- Au2GaSb2 [Cmc21]: SevenNet-l3i5 (machine-learned potential) incompressibility 59 GPa
- C$_{4}$H$_{8}$N$_{2}$O$_{3}$ [P2$_{1}$], at p = 1 GPa: HSE06+D3 maximum first-shell O–neighbour separation r$_{max}$ 1.261 Å, relative volume change -3.812 %
- Ba$_{3}$Cr$_{2}$O$_{8}$ (barium chromate(V)) [R$\bar{3}$m], +2.25% biaxial (10$\bar{1}$0) strain at constant perpendicular cell length: DFT (r2SCAN) (remark: doubtful: the cells may differ in a second way, such as a distortion that only some of them made, so their differences needn't come from the stated change) largest on-site spin moment 0.755 Bohr magnetons, strain energy 2.680 meV/atom
- TiZrCN [P4mm]: optB88-vdW average DOS within approximately ±0.2 eV of the Fermi level 0.267 states/eV per atom
- ZrNbCu2Sn4 [Cm]: vdW-DF-C09 calculated energy gap 0.00 eV
- GaZnAsS [R3m], (0001) biaxial strain, ε = -0.8%: r2SCANh calculated direct band gap 1.950 eV
- Ba3LiMg4 [P4/mmm]: PET-MAD-S 1.6 (machine-learned potential) incompressibility 15 GPa
- ZnSiO3 [Ibam], +2% uniaxial strain along [001]: DFT (PBEsol) mean atomic volume 14.0 A^3/atom; vs experiment: unstrained ZnSiO3 (C2/c): volume = 11.05 Å³/atom (diffraction)
- Y4GaScN6 [C2/m]: PBE0 calculated direct band gap 3.009 eV
- RuSbP [Pmn2$_{1}$]: DFT (PBEsol) (remark: without LO-TO splitting) highest phonon wavenumber at q = 0 (without LO–TO splitting) 433 cm⁻¹
- NaTaF6 [Fm-3m], +3% biaxial strain in the (111) plane, other dimensions held: TM calculated direct band gap 6.530 eV
- Na$_{3}$PS$_{4}$ (sodium thiophosphate) [Pmn2$_{1}$], at the lattice parameters of Na$_{3}$PSe$_{4}$: MS0 electron effective mass m* 0.45 m_0